GGA-PBEsol run on HfZrO4 (HZO) (Pc, #7) finished: atomic volume = 11.5 Å³/atom
r²SCAN run on Hg2K (Imma, #74) finished: atomic volume = 31.7 Å³/atom; vs measured: volume = 30.55 Å³/atom (diffraction)
MACE-MPA-0 (machine-learned potential) run on hexagonal Mg2Ni finished: atomic volume = 17.3 Å³/atom; vs measured: volume = 17.25 Å³/atom (diffraction)
EAM (force field) run on Co2Cu3Ni2Pd (Pmm2, #25) finished: atomic volume = 11.9 Å³/atom
SevenNet-0 (machine-learned potential) run on MgO2Zn (C2/m, #12) finished: atomic volume = 9.9 Å³/atom
r²SCAN run on CaLaSn (P63/mmc, #194) finished: atomic volume = 31.3 Å³/atom
GGA-PBEsol run on Ba2HfO6Zr (P4/mmm, #123) finished: atomic volume = 14.5 Å³/atom
GGA-PBE run on Ca2SeTe (R-3m, #166) finished: atomic volume = 29.5 Å³/atom